{"formula": "In2VO5", "sg": "Cmcm", "case": "(001) surface, 15.4 Å film", "xc": "r2SCAN", "CBM depth below vacuum [eV]": 5.19}
{"formula": "rhombohedral Co4ZnSi3", "sg": "R3", "case": "neutral Zn antisite on the Co site (next to 6 Co, 5 Si and 2 Zn), 32-site supercell", "xc": "HSE06", "density of states within about 0.4 eV of the Fermi energy [states/eV per atom]": 0.124, "spin polarization around the Fermi energy [%]": 14.42, "net spin magnetisation per cell [μB]": 7.005, "maximum spin magnetic moment on a single atom [μB]": 1.036}
{"formula": "Li2O", "sg": "Pnma", "case": "Rb substituting for Li (3-fold site), 1 in 32", "xc": "HSE06", "substitution energy [eV]": 4.19}
{"formula": "HfRhCoGa", "sg": "F-43m", "xc": "PBEsol", "density of states within about 0.4 eV of the Fermi energy [states/eV per atom]": 0.711, "spin polarization around the Fermi energy [%]": 1.71, "maximum spin magnetic moment on a single atom [μB]": 0.091}
{"formula": "LaNbO4", "sg": "I41/a", "experiment": "LaNbO4 (monoclinic fergusonite, C2/c): band gap = 4.35 eV (powder, UV-vis diffuse reflectance)", "xc": "r2SCAN+rVV10+SOC", "calculated direct band gap [eV]": 4.840}
{"formula": "WAl12", "sg": "Im-3", "case": "Ge substituting for W, 1 in 4", "xc": "MACE-MPA-0 (machine-learned potential)", "substitution energy [eV]": 2.12}
{"formula": "monoclinic HfZr2S2Te2Se2", "sg": "Cm", "xc": "HSE06+D3(BJ)", "calculated band gap [eV]": 0.00}
{"formula": "monoclinic Po6Bi4As2Se3", "sg": "C2/m", "xc": "HSE06+D3(BJ)", "calculated band gap [eV]": 0.27}
{"formula": "orthorhombic Ti4FeNi", "sg": "Cmmm", "case": "(100)-oriented surface, 8.4-Å-thick slab", "xc": "r2SCAN+rVV10", "density of states within about 0.2 eV of the Fermi energy [states/eV per atom]": 0.926}
{"formula": "rhombohedral Pb4SSeTe2", "sg": "R-3m", "case": "neutral Te antisite on the Pb site (next to 3 Se and 3 Te), pure-element reservoirs, 32-atom supercell", "xc": "PBEsol", "defect formation enthalpy ΔHf [eV]": 1.91}
{"formula": "monoclinic Sn3Si13", "sg": "Pm", "xc": "HSE12s+SOC", "calculated largest energy gap near the Fermi level [eV]": 0.385, "calculated energy gap between occupied and unoccupied states [eV]": 0.385}
{"formula": "monoclinic In2Al3P3As2", "sg": "Cm", "case": "P-site Sn (next to 4 Al), doped with 16.7% tin", "xc": "HSE06", "calculated largest energy gap near the Fermi level [eV]": 1.159, "calculated energy gap between occupied and unoccupied states [eV]": 0.000}
{"formula": "rhombohedral YNi2Ga", "sg": "R-3m", "xc": "r2SCAN", "density of states within about 0.2 eV of the Fermi energy [states/eV per atom]": 0.584, "Fermi-surface average of vF [10⁵ m/s]": 5.108}
{"formula": "tetragonal Y5Ir2Sb", "sg": "I4/mcm", "case": "Y-site La (3-fold site), doped with 5% lanthanum", "xc": "r2SCAN", "unit-cell edge length a [angstrom]": 7.796, "cell length c [angstrom]": 13.45, "doped-site bond distance d_avg, averaged over the 3 nearest neighbours [angstrom]": 2.960, "change in average atomic volume [%]": 0.731}
{"formula": "tetragonal PtPd4Ni4", "sg": "I4/mmm", "case": "(100)-oriented surface, 8.0-Å-thick slab", "xc": "PBEsol+DMFT", "calculated band gap [eV]": 0.00}
{"formula": "PdNi5Se8", "sg": "I-4m2", "case": "neutral Se-on-Ni antisite (6-fold site), 28-atom cell", "xc": "HISS", "density of states within about 0.4 eV of the Fermi energy [states/eV per atom]": 0.379}
{"formula": "tetragonal Ca2TaIr4Si3", "sg": "P-4m2", "xc": "PBEsol", "density of states within about 0.4 eV of the Fermi energy [states/eV per atom]": 0.509}
{"formula": "tetragonal EuCo2P2", "sg": "I4/mmm", "case": "(101)-oriented surface, 10.6-Å-thick slab", "xc": "r2SCAN", "specific surface energy [J/m2]": 1.44}
{"formula": "Cs3H2F", "sg": "Immm", "case": "(001) surface, 19.6 Å film", "xc": "HISS+SOC", "remark": "doubtful: it includes the strain energy of another functional's geometry", "specific surface energy [J/m2]": 0.22}
{"formula": "tetragonal RuCo2Cu", "sg": "I-4m2", "xc": "MACE-MPA-0 (machine-learned potential)", "second-order elastic constant C44 [GPa]": 125.5, "Poisson's ratio (Voigt–Reuss–Hill average)": 0.297, "speed of sound (longitudinal, polycrystalline) [km/s]": 5.663, "isotropic aggregate VS [km/s]": 3.042, "θD from the mean sound velocity [K]": 441.5}
{"formula": "orthorhombic Hf3Rh2CuGaAl2", "sg": "Amm2", "case": "(010)-oriented surface, 12.4-Å-thick slab", "xc": "PBEsol", "E_vac − EF [eV]": 4.21}
{"formula": "IrPd5", "sg": "P-6m2", "case": "Pt substituting for Pd (site 2 of 3), 1 in 45", "xc": "HSE06", "density of states within about 0.4 eV of the Fermi energy [states/eV per atom]": 1.272}
{"formula": "monoclinic TaSn2S3TeSe2", "sg": "Cm", "xc": "rev-vdW-DF2", "heat of formation [eV atom⁻¹]": -0.52}
{"formula": "K2NiF4-type Sr2RuO4", "case": "Sr-site Na, substituted fraction x = 1/10", "xc": "r2SCAN+rVV10", "density of states within about 0.4 eV of the Fermi energy [states/eV per atom]": 0.461}